{"formula": "MgGaAlSeS2Te", "sg": "P1", "case": "ε_biax = +1.6% in the (001) plane", "xc": "PBEsol", "volume per atom [A^3/atom]": 25.1}
{"formula": "SiP", "sg": "R-3m", "expt.": "SiP (Cmc21): volume = 20.64 Å³/atom (293 K, diffraction)", "xc": "rev-vdW-DF2", "volume per atom [A^3/atom]": 20.4}
{"formula": "Tl2Se", "sg": "P-3m1", "xc": "HSE06", "volume per atom [A^3/atom]": 34.9}
{"formula": "Ga5N2As3", "sg": "R3m", "case": "external pressure of 3 GPa", "xc": "r2SCAN+SOC", "volume per atom [A^3/atom]": 17.4}
{"formula": "In2Sn", "sg": "C2/m", "xc": "PBEsol", "volume per atom [A^3/atom]": 25.9}
{"formula": "NaSrP", "sg": "P-62m", "xc": "LDA", "volume per atom [A^3/atom]": 23.8}
{"formula": "PbCl4", "sg": "I-42m", "case": "external pressure of 4.5 GPa", "expt.": "PbCl4 (C2/c) at ambient pressure: volume = 30.40 Å³/atom (150 K, diffraction)", "xc": "PBEsol+D3(BJ)", "volume per atom [A^3/atom]": 23.5}
{"formula": "Sc2RuCo", "sg": "P4/mmm", "xc": "PBEsol", "volume per atom [A^3/atom]": 15.2}
{"formula": "Ti2Zn2Sn", "sg": "Cmmm", "xc": "r2SCAN", "volume per atom [A^3/atom]": 16.5}
{"formula": "Zr3TiP2Te4", "sg": "Pm", "xc": "rVV10", "volume per atom [A^3/atom]": 25.0}
{"formula": "VF5", "sg": "Cc", "case": "external pressure of 2 GPa", "expt.": "VF5 (Pnma) at ambient pressure: volume = 14.16 Å³/atom (diffraction)", "xc": "HSE06+D3(BJ)", "volume per atom [A^3/atom]": 13.0}
{"formula": "Ti6PdSn", "sg": "Pm-3", "xc": "rVV10", "volume per atom [A^3/atom]": 17.2}
{"formula": "HfSi3CGe3", "sg": "R3m", "xc": "r2SCAN", "volume per atom [A^3/atom]": 19.7}
{"formula": "InGaN2", "sg": "Cm", "xc": "LDA", "volume per atom [A^3/atom]": 13.1}
{"formula": "BaPt4Cd", "sg": "F-43m", "case": "+1% biaxial strain in the (001) plane", "xc": "HSE06", "volume per atom [A^3/atom]": 19.6}
{"formula": "W4V2CN5", "sg": "P3m1", "xc": "r2SCAN", "volume per atom [A^3/atom]": 9.7}
{"formula": "HfSSe", "sg": "P3m1", "case": "at 1.5 GPa", "xc": "rVV10", "volume per atom [A^3/atom]": 23.3}
{"formula": "K2SrSnTe4", "sg": "I-42m", "case": "+0.75% uniaxial strain along [100]", "xc": "PBEsol", "volume per atom [A^3/atom]": 35.2}
{"formula": "rutile-type RuO2", "case": "+0.5% uniaxial deformation along [100]", "expt.": "unstrained RuO2 (P42/mnm): volume = 10.46 Å³/atom (diffraction)", "xc": "r2SCAN", "volume per atom [A^3/atom]": 10.4}
{"formula": "Mg4ZnS3Se2", "sg": "R3m", "case": "-1% biaxial strain in the (0001) plane", "xc": "LDA+U", "volume per atom [A^3/atom]": 22.1}
{"formula": "ordered W0.6Mo0.4C", "sg": "P-6m2", "xc": "r2SCAN", "volume per atom [A^3/atom]": 10.4}
{"formula": "Nb3Mo3PtAl", "sg": "R3", "xc": "MACE-MPA-0 (machine-learned potential)", "volume per atom [A^3/atom]": 16.6}
{"formula": "LaPt3Al2", "sg": "P6/mmm", "xc": "PET-OMAD-S (machine-learned potential)", "volume per atom [A^3/atom]": 17.9}
{"formula": "InBPSb", "sg": "P21/m", "xc": "HSE06", "volume per atom [A^3/atom]": 21.1}